AsAt3 (R-3), pressure: 3 GPa by r²SCAN+rVV10 => calculated bandgap 1.44 eV
Al3PAsSb (Cm) by SOGGA => calculated bandgap 0.47 eV
BiZr2Sb (R3m) by HISS => calculated bandgap 0.00 eV
CdMg2Se3 (Cc) by DD-r²SCANH => calculated bandgap 3.50 eV
IrPS (P213), under uniaxial strain of +2.4% in the [001] direction by DFT-PBEsol => calculated bandgap 1.62 eV
Nb2Pb2O7 (C2/m), lattice fixed to that of Sn2Nb2O7 by DD-r²SCANH+SOC => calculated bandgap 3.92 eV
CoNiCu4 (P4/mmm) by PBEsol+DMFT => calculated bandgap 0.00 eV
Rh2ZnAl (Fm-3m), +2% uniaxial strain along [001] by HISS => calculated bandgap 0.00 eV
Al3In2As3P2 (Imm2) by DFT-PBEsol => calculated bandgap 1.09 eV
RuMo5 (P4/mmm), lattice fixed to that of Ta5Ru by DFT-PBEsol => calculated bandgap 0.00 eV
MoLuO4I (C2/m) by DFT-PBEsol => calculated bandgap 0.64 eV
Mo3S2SeTe3 (Cm), pressure: 2 GPa by DFT (LDA) => calculated bandgap 0.53 eV
CuIn3Cl4 (I-42m) by mBEEF => calculated bandgap 1.48 eV
Si5C (P-6m2), under uniaxial strain of -1% in the [1-100] direction by HSEsol => calculated bandgap 0.00 eV
SnMgGe2O4 (I4mm) by DFT-HSE06 => calculated bandgap 2.16 eV
AlIn4Sb5 (R3m) by DFT-HSE06 => calculated bandgap 0.57 eV
Zn2SiO4-II by DD-r²SCANH => calculated bandgap 6.41 eV [observed: Zn2SiO4 (willemite, R-3): band gap 5.4 eV]
SnGe (Pmna), under uniaxial strain of +2% in the [010] direction by DFT-HSE06 => calculated bandgap 0.00 eV
MgGeO3 (R32) by B3PW91 => calculated bandgap 5.22 eV [observed: MgGeO3 (Pbca): optical gap 5.68 eV (polycrystal, 295 K, diffuse reflectance)]
Y3CdN (Pmmm) by optPBE-vdW => calculated bandgap 0.00 eV
PdNb3 (Pm-3n) by HSE12s+SOC => calculated bandgap 0.00 eV
ZnCdMg2Te4 (P-4m2), +3% (110) biaxial strain by DFT-PBEsol => calculated bandgap 1.26 eV
Mg4GeSiO8 (P3m1) by DFT-HSE06 => calculated bandgap 5.91 eV
CaSrN12 (F222) by DFT (LDA) => calculated bandgap 3.53 eV